First-principles data

At the r2SCAN level, In₃S₂ in R3̄m (constrained to the Sc₃S₂ lattice) (remark: without LO-TO splitting) shows a highest zone-center phonon of 219 cm-1. According to HSE06, Mn₂CoZn in P4mm (P = 5 GPa) (remark: doubtful: it relaxed to a cell whose proportions differ from the given one's by over 8%; without LO-TO splitting) has a highest zone-center phonon of 261 cm-1. At the PBEsol level, Zr₂RuRh in Fm3̄m (remark: without LO-TO splitting) shows a highest zone-center phonon of 207 cm-1. According to PBEsol, inverse perovskite Sr₃PbO (remark: without LO-TO splitting) has a highest zone-center phonon of 239 cm-1. According to MACE-MPA-0 (machine-learned potential), Tl₂GeClBr₃ in Immm (remark: without LO-TO splitting) has a highest zone-center phonon of 128 cm-1. At the r2SCAN level, CrSi2-type tantalum digermanide (P = 20 GPa) (remark: without LO-TO splitting) shows a highest zone-center phonon of 289 cm-1. According to HISS, B₄N₂PAs in P3m1 (remark: without LO-TO splitting) has a highest zone-center phonon of 1105 cm-1. According to PBEsol+D3, CeAg₂Ga in Fm3̄m (remark: without LO-TO splitting) has a highest zone-center phonon of 147 cm-1. According to PBEsol, ordered Cd₀.₄Hg₀.₆S in R3m (remark: without LO-TO splitting) has a highest zone-center phonon of 288 cm-1. According to rev-vdW-DF2, barium digermanide in P3̄m1 (remark: without LO-TO splitting) has a highest zone-center phonon of 202 cm-1. At the PBEsol level, BaPtH4 in Immm (remark: without LO-TO splitting) shows a highest zone-center phonon of 2081 cm-1. According to r2SCAN, tetragonal BaO2 in I4/mmm (+3% shear strain between [001] and [110]) (remark: without LO-TO splitting) has a highest zone-center phonon of 911 cm-1. As measured, unstrained BaO2 (I4/mmm) has a highest zone-centre phonon of 843 cm⁻¹ (powder, Raman). According to PBEsol, Co₇Ag in Fm3̄m (constrained to the Co₇Cu lattice) (remark: without LO-TO splitting) has a highest zone-center phonon of 353 cm-1. According to r2SCAN, delafossite CuGaO2 in R-3m (+0.5% biaxial strain in the (10-10) plane) (remark: without LO-TO splitting) has a highest zone-center phonon of 716 cm-1. As measured, unstrained CuGaO2 (rhombohedral delafossite, R-3m) has a highest zone-centre phonon of 729 cm⁻¹ (Raman spectroscopy). At the HSEsol level, LaAu₂Pb₂ in I4/mmm (remark: without LO-TO splitting) shows a highest zone-center phonon of 149 cm-1. At the PET-OMAD-S (machine-learned potential) level, InAl₇N₅AsP₂ in Pm (remark: without LO-TO splitting) shows a highest zone-center phonon of 720 cm-1. According to PET-OMat-S (machine-learned potential), Ga₆P₅Sb in P3m1 (remark: without LO-TO splitting) has a highest zone-center phonon of 362 cm-1. At the rVV10 level, InSbSeTe₂ in C2/m (constrained to the BiSbSeTe₂ lattice) (remark: without LO-TO splitting) shows a highest zone-center phonon of 161 cm-1. According to PET-OMAD-S (machine-learned potential), Mg2V2Zr in I4/mmm (remark: not the ground state; without LO-TO splitting) has a highest zone-center phonon of 252 cm-1. At the AM05 level, KAuCl₂ in P6₃/mmc (remark: without LO-TO splitting) shows a highest zone-center phonon of 359 cm-1. According to PBEsol, W₃Zn₂CdGa₆ in Fmmm (remark: without LO-TO splitting) has a highest zone-center phonon of 246 cm-1. At the PBEsol level, Ga5AlP2As4 in R3 (remark: without LO-TO splitting) shows a highest zone-center phonon of 404 cm-1. At the PET-OMat-S (machine-learned potential) level, Au2SnGeTe4 in Fmm2 (on the lattice of Ag2SnGeTe4) (remark: without LO-TO splitting) shows a highest zone-center phonon of 191 cm-1. At the PET-MAD-S 1.6 (machine-learned potential) level, AuAgIn₃Sn in Pmm2 (P = 4.5 GPa) (remark: without LO-TO splitting) shows a highest zone-center phonon of 165 cm-1. At the LDA level, TlSe₃Cl in R3m (remark: without LO-TO splitting) shows a highest zone-center phonon of 294 cm-1. At the PBEsol level, B₄PAs₂Sb in Pmm2 (remark: without LO-TO splitting) shows a highest zone-center phonon of 757 cm-1. At the HSE06 level, LiRh2In in Fm-3m (remark: without LO-TO splitting) shows a highest zone-center phonon of 383 cm-1. At the r2SCAN level, CaSiTeO₆ in P6̄c2 (+1.5% uniaxial deformation along [0001]) (remark: without LO-TO splitting) shows a highest zone-center phonon of 826 cm-1. At the r2SCAN level, Sc₂SnSb in R3̄m (remark: without LO-TO splitting) shows a highest zone-center phonon of 237 cm-1. At the WC level, BiMoN3 in Cmcm (-3% biaxial strain in the (001) plane) (remark: without LO-TO splitting) shows a highest zone-center phonon of 872 cm-1. At the r2SCAN level, NiAs-type titanium monosulfide (-3.6% uniaxial deformation along [11̄00]) (remark: without LO-TO splitting) shows a highest zone-center phonon of 350 cm-1. At the BLYP level, MgTaIrZn in F4̄3m (remark: without LO-TO splitting) shows a highest zone-center phonon of 305 cm-1.